compound  symmetry  system  experimental value  functional  remark  result
LaYO₃ (lanthanum yttrium oxide)  #156  neutral antisite La on the Y sublattice, 30-atom simulation cell  -  DFT-LDA  -  mean outward relaxation of the nearest neighbours around the defect 0.075 Å; maximum atomic displacement in the host lattice 0.087 Å
Ge1 Si1  #44  neutral antisite Si on the Ge sublattice (site 4 of 5), 50-atom simulation cell  -  DFT (PBE)  -  mean outward relaxation of the nearest neighbours around the defect -0.045 Å; maximum atomic displacement in the host lattice 0.045 Å
Ge2SeTe  Pmc21  sheet, 1 layer  -  DFT-LDA  -  E_vac − E_CBM 3.7 eV
rutile IrO₂  -  neutral missing O atom, 24-atom simulation cell  -  optB88-vdW  -  DOS near E_F (about ±0.4 eV) 0.492 states/eV per atom
L10 NiFe  -  -  volume 11.49 Å³/atom (diffraction)  DFT (PBE)  -  mean atomic volume 11 Å³/atom
CsVBr₃ (cesium vanadium bromide)  #194  (112̄0) surface, 14.9 Å thick  -  HSE06 hybrid DFT  not the ground state  ionization potential (IP) 4.8 eV
Sr₂CrVO₆ (strontium chromium vanadium oxide)  #225  -  -  DFT (PBE)  doubtful: the moment doesn't fit the electron count, so bands are partly filled on this k-mesh  largest atomic spin magnetic moment 2.284 μB
orthorhombic GeSe  -  sheet, 4-layer  GeSe (orthorhombic layered, Pnma): ionisation energy 5.48 eV (XPS)  DFT-LDA  -  ionization potential (IP) 4.8 eV
alpha-V2O5  Pmmn  (010) surface, 5.8 Å film  -  DFT (PBEsol)  -  surface formation energy 0.7 J m-2
TiO₂ (titanium oxide)  -  (100) film, thickness t ≈ 12 Å  -  DFT (PBE)  -  ionization potential (IP) 6.0 eV
As1 Li1 Se2  #12  -  -  DFT (PBEsol)  -  formation energy per atom -0.6 eV/atom
HgZrS₃ (mercury zirconium sulfide)  #167  (112̄0) surface, 6.6 Å thick  -  WC  doubtful: it includes the strain energy of another functional's geometry  surface formation energy 0.5 J m-2
PtS₂ (platinum sulfide)  #164  neutral antisite S on the Pt sublattice, 27-atom simulation cell, S-rich chemical potentials  -  PET-MAD-S 1.6+D3(BJ) (machine-learned potential)  doubtful: it relaxed to a cell whose proportions differ from the given one's by over 8%  formation energy 1.1 eV
In₃Ga₂AlSb₆ (indium gallium aluminum antimonide)  #156  Sn substituting for In (site 3 of 3), substitution level 1/9  -  MACE-MPA-0 (machine-learned potential)  -  energy of substitution 0.5 eV
FePS3  C2/m  sheet, 1 layer  -  DFT-LDA  doubtful: the k-mesh, or the interpolation on it, may be too coarse  net magnetization 0.8 μB per atom
C3 Ge1 Si8  #156  neutral missing Si atom (site 3 of 8), 36-atom simulation cell  -  DFT (PBEsol)  -  maximum atomic displacement in the host lattice 0.477 Å
C1 Ge3 Si4  #38  Sb substituting for Ge (site 2 of 2), substitution level 1/12  -  AM05  doubtful: it includes the strain energy of another functional's geometry  energy of substitution 0.8 eV
zinc-blende GeC  -  -  -  DFT (PBE)  -  mixing enthalpy (reference states: C and Ge, both in space group Fd3̄m) 371.8 meV atom⁻¹
Al2 S1 Se1  #187  P substituting for Se, P doping level: 12.5%  -  PBE+D3(BJ)  -  largest atomic spin magnetic moment 0.164 μB
Sr₄PdPb intermetallic  #31  (100) surface, 8.0 Å thick  -  DFT (PBE)  -  DOS near E_F (about ±0.2 eV) 0.513 states/eV per atom
TiCoSi (titanium cobalt silicide)  #62  -  -  DFT (PBEsol)  -  DOS near E_F (about ±0.4 eV) 0.785 states/eV per atom
HfTi₃N₄ (hafnium titanium nitride)  #221  neutral O interstitial defect, 32-atom simulation cell  -  DFT (PBE)  -  DOS near E_F (about ±0.4 eV) 0.415 states/eV per atom
WMoO4  Cm  sheet, 1 layer  -  r2SCAN meta-GGA  doubtful: it includes the strain energy of another functional's geometry  formation energy per atom -2.0 eV/atom
MnCo intermetallic  #187  (112̄0) surface, 6.1 Å thick  -  DFT (PBEsol)  doubtful  mean nearest-neighbour (NN) spacing 2.371 Å; z_max − z_min of the slab's atomic positions 5.064 Å; minimum distance between any two atoms 2.348 Å